Simulation summary

## tetragonal RbCoO₂ [I4̄2d, no. 122]
r²SCAN+U fit to orders, Monte Carlo results
T_N from exchange constants fitted to spin-configuration energies: 666 K

## monoclinic CrMoF₆ [P2₁/c, no. 14]
r²SCAN+U fit to orders, Monte Carlo results
T_N from exchange constants fitted to spin-configuration energies: 34 K

## CsFeO2 [Fd-3m]
r²SCAN+U fit to orders, Monte Carlo results
T_N from exchange constants fitted to spin-configuration energies: 944 K

## orthorhombic Sr₂Mn₂O₅ [Pbam, no. 55]
r²SCAN+U+rVV10 fit to orders, Monte Carlo results
T_N from exchange constants fitted to spin-configuration energies: 361 K
observed: Néel temperature 375 K (by neutron diffraction, on a powder)

## epsilon-FeO(OH) [Pmn2₁, no. 31], transition: Néel
r²SCAN+U fit to orders, Monte Carlo results
T_N from exchange constants fitted to spin-configuration energies: 490 K
observed: FeO(OH) (goethite, Pnma): Néel temperature 400 K

## tetragonal K₂NiMnCl₆ [P4/mmm, no. 123]
r²SCAN+U fit to orders, Monte Carlo results
T_N from exchange constants fitted to spin-configuration energies: 233 K

## Cs4Ni2Ti2O9 [C2], transition: Néel
r²SCAN+U fit to orders, Monte Carlo results
T_N from exchange constants fitted to spin-configuration energies: 384 K

## cubic AgMnCl₃ [Pm3̄m, no. 221]
r²SCAN+U fit to orders, Monte Carlo results
T_N from exchange constants fitted to spin-configuration energies: 148 K